Simulation summary

* ordered Mg0.2Zn0.8Te [P3m1, no. 156]: r²SCAN's bands fitted to HSE06's (with spin-orbit coupling) Eg used (HSE06+SOC) 1.93 eV
* In4Pd2Mg5 [Pbam, no. 55]: r2SCAN meta-GGA net magnetic moment μ 0.00 μB/atom
* Ti4La4BaO15 [P3c1, no. 158]: HSE06 hybrid DFT static relative permittivity 74.4 [observed: Ti4La4BaO15 (phase not stated): static permittivity 46.3 (ceramic, at 5.15 GHz)]
* inverse spinel magnesium gallium oxide [Imma, no. 74]: HISS calculated HISS band gap 5.74 eV, calculated HISS minimum direct gap minus fundamental gap 0.00 eV
* kesterite ZnCu2SiTe4: MPB, on r²SCAN with the gap of HSE06 (remark: the shortest wavelength that was tried) shortest wavelength with anomalous dispersion in a waveguide 1085 nm
* BeSiSbP [Cc, no. 9]: r2SCAN meta-GGA volume 20.2 Å3/atom
* Al16Ni3Sc4 [P4/mmm, no. 123]: r2SCAN meta-GGA bulk elastic modulus 105 GPa
* hexaboron monoxide [R-3m, no. 166]: HSE06 hybrid DFT calculated band-gap energy 2.81 eV
* MoIn2O6 [P321, no. 150], (10-10)-oriented surface: r²SCAN+rVV10 surface energy 1.34 J/m²
* Pd2Rh3 [R-3m, no. 166], start: PBEsol: G₀W₀@PBEsol excited-electron lifetime at 2 eV from one-shot GW on top of PBEsol 3.8 fs, inelastic mean free path λ for electrons at 2 eV from one-shot GW with a PBEsol starting point 5.1 nm, PBEsol+G0W0 quasiparticle lifetime of holes 2 eV below the Fermi level 2.3 fs, hole inelastic mean free path at 2 eV (G0W0 on top of PBEsol) 1.0 nm, inelastic mean free path λ for electrons at 5 eV from one-shot GW with a PBEsol starting point 2.5 nm
* MnCaC [P42/nnm, no. 134]: r2SCAN meta-GGA net magnetic moment μ 0.00 μB/atom
* Sr2SiS4 [P21, no. 4], temperature: 600, bands: hse06, carriers: holes, doping: 19: AMSET without the carriers' screening of phonons (r²SCAN's bands fitted to HSE06's, with spin-orbit coupling) S (AMSET, p = 10¹⁹ cm⁻³, T = 600 K) 484 μV/K, maximum p-type power factor at 600 K from AMSET 2.1 μW/(cm K²), (S²σ)_max for hole doping along the highest-PF axis (AMSET, T = 600 K) 6.0 μW/(cm K²), thermoelectric power factor (PF) anisotropy ratio, best/worst axis, with hole doping optimized for the best axis (AMSET, T = 600 K) 29.7, maximum p-type thermoelectric figure of merit at 600 K (assumed κL) 0.12
* Rh3Te4 [C2/m, no. 12]: Eliashberg theory (on r²SCAN's linear response, with PBEsol's spin-orbit correction) intrinsic coherence length ξ0 (r²SCAN, SOC-corrected where applicable) 338 nm, λep⟨(ħω)²⟩ in r²SCAN, including any correction for spin–orbit coupling 108 meV², Allen-Dynes logarithmic average frequency ωln (r2SCAN, any SOC correction included) 12.3 meV
* ν-dysprosium orthoborate: r²SCAN0 static relative permittivity 10.9
* cadmium(II) selenide [P63mc, no. 186]: r²SCAN, static, by perturbation theory static SHG coefficient d for parallel polarizations in the optimal direction 37.27 pm/V, zero-frequency second-order non-linear optical coefficient d of the powder 20.33 pm/V
* calcium dihydrogen phosphate [P-1, no. 2]: r²SCAN+rVV10 ΔEf -2.12 eV/atom [observed: formation enthalpy -744.4 kcal/mol (298 K)]
* Tb2O2Se [P-3m1]: r2SCAN meta-GGA G 68 GPa, Young's modulus of elasticity 171 GPa
* silicon monoselenide [Cmc21, no. 36]: G₀W₀@r²SCAN (with r²SCAN's spin-orbit coupling added) calculated lowest direct G₀W₀ quasiparticle gap including SOC 1.45 eV, calculated Eg,dir − Eg (G0W0+SOC) 0.09 eV
* NaNbS2 [P63/mmc]: a model fitted to full electron-phonon transport (PBEsol, on bands fitted to HSE06's) peak directionally averaged thermoelectric power factor for electrons, predicted by a model fit to full matrix elements 38 μW/(cm K²)
* Bi4Ta2O11 [P-1]: r²SCAN+rVV10 maximum acousto-optic figure of merit M2 for longitudinal waves 17.51 10⁻¹⁵ s³/kg, highest value of the Brillouin figure n⁷p²/(ρv) 811.8 10⁻⁹ m² s/kg, mean refractive index change per unit pressure 8.01 10⁻³ per GPa, maximum stress-optic constant C 12.3 per TPa
* TiHfSb [I4/mmm, no. 139], (001)-oriented surface: r2SCAN meta-GGA WF 3.25 eV
* Ga2Sr2O5 [Pbam, no. 55]: HSE06 hybrid DFT calculated band-gap energy 3.08 eV
* Sr2F5 [Ibam], (121) surface: r2SCAN meta-GGA WF 8.34 eV
* IrCa3O6 [R-3, no. 148]: Boltzmann equation in r²SCAN (remark: without scattering by spins) κL anisotropy (max/min) at 300 K from the r²SCAN phonon BTE 1.09, lowest directional κL at 300 K (r2SCAN, phonon BTE) 7.08 W/(m K), directionally averaged lattice thermal conductivity κL at 300 K from the r2SCAN phonon BTE 7.50 W/(m K)
* Sc3CO2 [Immm, no. 71], (105)-oriented surface: r2SCAN meta-GGA WF 2.01 eV
* Bi2Sr2S5 [P-3m1, no. 164], temperature: 300: Boltzmann equation in the hybrid HSE06+D3 direction-averaged lattice thermal conductivity κ_lat at 300 K from the HSE06 phonon BTE 2.89 W/(m K), lowest directional lattice thermal conductivity at 300 K from the Boltzmann transport equation with HSE06 1.27 W/(m K), lattice thermal conductivity anisotropy ratio κ_max/κ_min at 300 K (BTE, HSE06) 2.93, average phonon linewidth-to-frequency ratio at 300 K from the Boltzmann transport equation with HSE06 2.86 %, proportion of lattice thermal conductivity due to interband phonon tunnelling at 300 K (Boltzmann transport, HSE06) 7.03 %
* IrSr2 [Fm-3m, no. 225], (331)-oriented surface: r2SCAN meta-GGA surface energy 0.61 J/m²
* Zr2Ni6Cu [C2/m]: r2SCAN meta-GGA net magnetic moment μ 0.00 μB/atom
* pseudobrookite-type cobalt dititanate: HSE06 hybrid DFT (remark: without scattering by spins) BTE-calculated a-axis lattice thermal conductivity κL at T = 300 K at the HSE06 level 8.93 W/(m K), lattice thermal conductivity κb at 300 K from HSE06 BTE calculations 7.83 W/(m K), κL along c at 300 K (HSE06, phonon BTE) 7.68 W/(m K), average isotopically pure lattice thermal conductivity at 300 K (BTE, HSE06) 8.16 W/(m K), κph at 300 K along the most thermally conductive direction, from the BTE at the HSE06 level 8.93 W/(m K) [observed: thermal conductivity 3.045 W/(m K) (polycrystal, 295 K, transient plane source)]
* stannite InZn2CuS4, (001)-oriented surface: r²SCAN+rVV10 surface energy 0.89 J/m²
* BaCuSe2O6 [C2/c, no. 15], temperature: 300, mass of: Ba, mass: 87.6: Boltzmann equation in r²SCAN+U, with Ba's mass set to 87.6 (remark: without scattering by spins) average lattice thermal conductivity at 300 K (BTE, r2SCAN+U) with the atomic mass of one element changed 1.58 W/(m K), κL along the highest-κL direction with one element's mass modified (BTE, r²SCAN+U, 300 K) 1.98 W/(m K), lattice thermal conductivity along the least conductive direction at 300 K (BTE, r2SCAN+U, atomic mass of one element modified) 0.88 W/(m K), max/min anisotropy of κ_lat at 300 K from the r2SCAN+U phonon BTE with mass substitution on one element 2.25, average isotopically pure lattice thermal conductivity at 300 K (BTE, r2SCAN+U, atomic mass of one element modified) 1.59 W/(m K), a-axis lattice thermal conductivity at 300 K (BTE, r2SCAN+U, atomic mass of one element modified) 1.16 W/(m K)
* GaLiTeS [I212121, no. 24]: derived from AMSET without the carriers' screening of phonons (r²SCAN's bands fitted to HSE06's, with spin-orbit coupling), and from the phonons' Boltzmann equation (r²SCAN+rVV10) n-type zT_max at 600 K with κ_lat extrapolated from 300 K 0.206